Relaxed structures from a DFT study of Gd on Ti's site in Pb2ZrTiO6 (R3m)

They can include metastable forms and reference structures, such as a clean host or a free molecule. Learned potentials proposed many of the starting structures, and made any amorphous part.

A periodic cell (GdO36Pb12Ti5Zr6, charge -1), relaxed in HSE06:
60
Lattice="5.7339 -6.621 -4.7477 -2.867 8.2762 -4.7477 5.7339 6.621 4.7477" pbc="T T T"
O 4.298 2.383 -7.821
Gd 2.879 1.657 -6.216
O 7.141 5.717 -5.365
O 4.56 0.669 -5.288
O 2.807 3.616 -5.297
O 1.408 5.919 -5.255
O 4.299 5.901 -5.259
O 5.83 -1.728 -5.249
Pb 2.884 -1.681 -4.699
Pb 0.016 3.342 -4.694
Pb 5.792 3.318 -4.709
Pb 2.883 8.243 -4.738
Zr 8.619 4.925 -3.895
Zr 5.764 -0.004 -3.814
Zr 2.886 4.988 -3.822
O 8.489 6.671 -3.062
O 7.243 9.15 -3.056
O 4.228 -0.903 -2.861
O 5.778 1.758 -2.867
O 1.344 4.109 -2.856
O 4.4 4.094 -2.866
O 7.079 4.083 -2.875
O 1.506 9.034 -2.867
O 4.223 9.051 -2.851
O 7.285 -0.912 -2.845
O 2.86 6.768 -2.849
Pb 5.718 -3.214 -2.397
Pb 2.831 1.652 -2.374
Pb 8.636 1.656 -2.406
Pb 5.718 6.556 -2.381
Pb 0.126 6.656 -2.383
Ti 8.596 -1.652 -1.476
Ti 2.872 -1.646 -1.47
Ti 0.003 3.337 -1.465
Ti 5.73 3.307 -1.48
Ti 2.901 8.256 -1.468
O 2.864 0.031 -0.652
O 8.596 0.029 -0.603
O 4.293 2.442 -0.628
O 1.45 2.463 -0.63
O 7.157 2.507 -0.579
O 10.002 2.543 -0.606
O 2.855 9.916 -0.579
O 4.314 12.368 -0.597
O 5.652 4.896 -0.539
O 6.927 7.285 -0.538
O 1.511 7.404 -0.537
O 4.23 7.408 -0.523
Pb 2.846 4.992 0.015
Zr 2.923 1.684 0.861
Zr 8.553 1.674 0.858
Zr 5.706 6.604 0.928
O 2.825 3.393 1.885
O 8.618 3.425 1.872
O 4.18 5.697 1.895
O 7.229 5.707 1.883
O 5.704 8.373 1.879
O 4.404 10.723 1.879
Pb 5.734 3.343 2.34
Pb 5.734 6.645 4.697

A periodic cell (GdO36Pb12Ti5Zr6, charge +1), relaxed in DD-RSH-CAM with forces of up to 0.13 eV/Å left:
60
Lattice="5.7339 -6.621 -4.7477 -2.867 8.2762 -4.7477 5.7339 6.621 4.7477" pbc="T T T"
O 4.246 2.464 -7.888
Gd 3.012 1.741 -6.184
O 7.061 5.669 -5.327
O 4.274 5.817 -5.261
O 5.798 -1.795 -5.163
O 4.353 0.428 -5.166
O 2.476 3.577 -5.208
O 1.366 5.997 -5.135
Pb 0.123 3.319 -4.791
Pb 5.875 3.588 -4.82
Pb 3.111 -1.595 -4.742
Pb 2.841 8.222 -4.749
Zr 8.632 4.93 -3.948
Zr 2.882 4.993 -3.858
Zr 5.823 0.104 -3.808
O 7.453 7.932 -3.297
O 8.251 6.767 -3.026
O 7.02 4.074 -2.909
O 1.571 9.091 -2.858
O 4.307 -1.011 -2.81
O 7.227 -0.98 -2.808
O 4.33 4.069 -2.837
O 1.223 4.224 -2.805
O 2.756 6.756 -2.798
O 4.354 8.961 -2.792
O 5.655 1.731 -2.744
Pb 5.924 -3.023 -2.528
Pb 8.904 1.763 -2.546
Pb 3.057 1.702 -2.4
Pb 0.243 6.528 -2.409
Pb 5.545 6.691 -2.408
Ti 2.957 -1.669 -1.485
Ti 8.627 -1.556 -1.481
Ti 0.064 3.356 -1.463
Ti 5.722 3.383 -1.536
Ti 2.86 8.293 -1.458
O 2.894 0.052 -0.68
O 1.451 2.437 -0.669
O 8.514 0.014 -0.583
O 4.273 2.52 -0.606
O 6.842 7.507 -0.575
O 10.081 2.381 -0.484
O 7.1 2.557 -0.46
O 5.602 4.927 -0.517
O 4.119 7.412 -0.462
O 1.404 7.463 -0.538
O 2.784 9.925 -0.491
O 4.271 12.445 -0.55
Pb 0.313 0.22 -0.393
Pb 2.954 4.977 0.005
Zr 8.425 1.76 0.706
Zr 2.98 1.703 0.875
Zr 5.773 6.611 0.855
O 2.803 3.403 1.868
O 4.197 5.726 1.941
O 7.232 5.678 1.863
O 5.581 8.38 1.886
O 8.649 3.283 1.994
O 4.228 10.768 2.046
Pb 5.84 3.493 2.302

A periodic cell (GdO36Pb12Ti5Zr6, net moment 1 μB), relaxed in DD-RSH-CAM with forces of up to 0.12 eV/Å left:
60
Lattice="5.7339 -6.621 -4.7477 -2.867 8.2762 -4.7477 5.7339 6.621 4.7477" pbc="T T T"
O 3.985 2.74 -7.897
Gd 2.964 1.678 -6.216
O 4.749 0.67 -5.473
O 7.128 5.77 -5.361
O 4.307 5.81 -5.309
O 1.379 6.022 -5.254
O 5.82 -1.798 -5.162
O 2.57 3.597 -5.189
Pb 6.008 3.288 -4.776
Pb 0.153 3.527 -4.74
Zr 8.694 4.91 -3.883
Zr 3.054 5.034 -3.851
Zr 5.729 -0.08 -3.841
O 8.47 6.664 -3.062
O 4.143 -0.82 -2.876
O 5.936 1.715 -2.942
O 0.192 1.83 -2.891
O 7.052 4.14 -2.894
O 1.257 4.488 -2.854
O 2.925 6.793 -2.858
O 1.227 8.778 -2.884
O 6.954 8.876 -2.917
O 4.032 9.185 -2.884
O 7.264 -0.932 -2.849
O 4.348 3.997 -2.799
Pb 6.005 6.624 -2.503
Pb 5.781 -3.22 -2.436
Pb 2.802 1.64 -2.387
Pb 8.404 1.619 -2.428
Pb 0.47 6.605 -2.336
Ti 2.869 -1.632 -1.486
Ti 8.612 -1.631 -1.508
Ti 5.685 3.337 -1.487
Ti 3.025 8.269 -1.468
Ti -0.078 3.308 -1.437
O 2.705 0.047 -0.674
O 1.561 2.59 -0.729
O 8.524 -0.004 -0.6
O 4.367 2.332 -0.59
O 7.209 2.519 -0.622
O 1.649 7.248 -0.569
O 4.317 12.321 -0.575
O 10.14 2.394 -0.478
O 5.655 4.816 -0.478
O 7.1 7.099 -0.512
O 4.374 7.554 -0.543
O 2.672 9.852 -0.515
Pb 11.343 0.041 -0.077
Pb 5.659 0.012 -0.007
Pb 2.837 4.942 -0.024
Pb 8.449 4.952 0.024
Zr 2.822 1.687 0.808
Zr 8.504 1.688 0.887
Zr 5.69 6.705 0.902
O 2.848 3.389 1.849
O 8.628 3.403 1.907
O 7.126 5.622 1.876
O 4.204 5.72 1.897
O 4.353 10.665 1.987
Pb 5.715 3.544 2.29

A periodic cell (GdO36Pb12Ti5Zr6, charge -1), relaxed in DD-RSH-CAM with forces of up to 0.21 eV/Å left:
60
Lattice="5.7339 -6.621 -4.7477 -2.867 8.2762 -4.7477 5.7339 6.621 4.7477" pbc="T T T"
O 4.291 2.405 -7.826
Gd 2.876 1.657 -6.211
O 7.136 5.722 -5.368
O 5.824 -1.725 -5.269
O 4.568 0.675 -5.279
O 2.82 3.624 -5.289
O 1.404 5.913 -5.27
O 4.301 5.907 -5.272
Pb 2.883 -1.688 -4.682
Pb 0.015 3.346 -4.674
Pb 5.791 3.32 -4.691
Pb 2.879 8.246 -4.714
Zr 8.62 4.93 -3.894
Zr 5.761 -0.004 -3.809
Zr 2.887 4.986 -3.818
O 8.516 6.668 -3.066
O 7.225 9.135 -3.059
O 4.229 -0.908 -2.864
O 7.286 -0.918 -2.853
O 5.778 1.759 -2.873
O 1.341 4.111 -2.864
O 4.402 4.095 -2.867
O 7.076 4.079 -2.89
O 2.861 6.772 -2.856
O 1.508 9.037 -2.873
O 4.215 9.054 -2.859
Pb 5.72 -3.199 -2.362
Pb 2.827 1.647 -2.352
Pb 8.636 1.66 -2.384
Pb 0.132 6.644 -2.349
Pb 5.707 6.552 -2.349
Ti 2.869 -1.646 -1.476
Ti 8.598 -1.647 -1.484
Ti 0.005 3.333 -1.468
Ti 5.731 3.3 -1.486
Ti 2.901 8.257 -1.469
O 2.86 0.025 -0.657
O 8.598 0.029 -0.617
O 4.299 2.435 -0.636
O 1.452 2.467 -0.64
O 7.157 2.51 -0.592
O 10.009 2.539 -0.612
O 5.655 4.888 -0.554
O 2.851 9.919 -0.589
O 4.314 12.364 -0.611
O 6.923 7.273 -0.533
O 1.507 7.413 -0.549
O 4.24 7.413 -0.538
Pb 2.847 4.998 0.031
Zr 2.924 1.684 0.864
Zr 8.548 1.67 0.857
Zr 5.71 6.604 0.934
O 2.833 3.397 1.874
O 8.611 3.426 1.858
O 4.18 5.696 1.889
O 7.233 5.707 1.881
O 5.712 8.373 1.874
O 4.404 10.709 1.866
Pb 5.723 3.343 2.357
Pb 5.729 6.645 4.72
